DFT results

Compound	Space group	System	experiment	Theory	Remark	Enthalpy of formation [eV atom⁻¹]
WSSe	P3m1	-	-	PBE+D3(BJ)	-	-0.74
Ag2AlGaTe4	I-4	-	-	PBEsol	-	-0.20
HfZrN₂	P-6m2	P-6m2 order with 17% unlike pairs	-	PET-MAD-S 1.6 (machine-learned potential)	-	-1.94
RbNaBi₂O₄	C2	-	-	SevenNet-0+D3(BJ) (machine-learned potential)	doubtful: it relaxed to a cell whose proportions differ from the given one's by over 8%	-1.42
Li₄YSbO₆	C2	-	-	LAK	doubtful: it includes the strain energy of another functional's geometry	-2.48
Rb₂Zr₂O₅	P4/mmm	-	-	SevenNet-l3i5 (machine-learned potential)	-	-2.63
Pb2RuNbO6	P4/mmm	-	-	r²SCAN	doubtful: it includes the strain energy of another functional's geometry	-1.75
HfNb₅N₆	R32	-	-	PET-MAD-S 1.6 (machine-learned potential)	-	-1.45
CuZn₂O₃	Cm	-	-	r2SCAN+rVV10	doubtful: it includes the strain energy of another functional's geometry	-1.29
cubic NaMgF₃	-	-	NaMgF3 (Pnma): formation enthalpy -1716 kJ/mol (298 K)	r²SCAN	doubtful: it includes the strain energy of another functional's geometry	-3.50
InBC	P-6m2	-	-	PET-OMat-S (machine-learned potential)	-	0.41
Hf₂Zr₃Se₁₀	C2/m	-	-	SevenNet-l3i5 (machine-learned potential)	doubtful: it relaxed to a cell whose proportions differ from the given one's by over 8%	-1.09
GaAlO₃	R32	-	-	MACE-MPA-0 (machine-learned potential)	-	-2.57
Bi₄S₃Te₃	C2/m	-	-	PBE+D3(BJ)	-	-0.30
SnP₂	Pa-3	-	-	PBEsol	-	-0.03
Y₂Sc₂InN₅	C2/m	-	-	PET-OMAD-S (machine-learned potential)	-	-1.52
W4SeTe7	P3m1	-	-	rev-vdW-DF2	-	-0.10
GeV7C7Sn	P3m1	-	-	PBEsol	-	0.23
W₂S₃Te	P-3m1	P3m1 order with 5% unlike pairs	-	PET-MAD-S 1.6+D3(BJ) (machine-learned potential)	-	-0.72
cubic PbZrO3	Pm-3m	-	-	r²SCAN	-	-2.66
AgCu2Al	R-3m	-	-	PW91	doubtful: it includes the strain energy of another functional's geometry	-0.08
AgCu₂N	P4/mmm	-	-	PET-OMat-S (machine-learned potential)	-	0.34
Ni₂CoInSb	P3m1	-	-	MACE-MPA-0 (machine-learned potential)	-	-0.03
TaCuAl₂	I-4m2	-	-	PBE	doubtful: it includes the strain energy of another functional's geometry	-0.09
SnWS₂Se₂	P-6m2	-	-	PBE+D3(BJ)	-	-0.35
Tm₃FeP₃	C2/m	-	-	PBE	-	-1.17
Hf₂RuTiO₈	C222	-	-	PBEsol	-	-2.68
ScGa₂N₃	P3m1	-	-	WC	doubtful: it includes the strain energy of another functional's geometry	-1.14
B₆N₅P	P-6m2	-	-	PBE+D3(BJ)	-	-0.52
MgMnTe₂	P-3m1	-	-	SCAN	not the ground state; doubtful: it includes the strain energy of another functional's geometry	-0.67
Zr₂TiC₃	P-3m1	-	-	LDA	-	-0.90
Mn₂PtPd	Pmmm	-	-	PBE	not the ground state	-0.28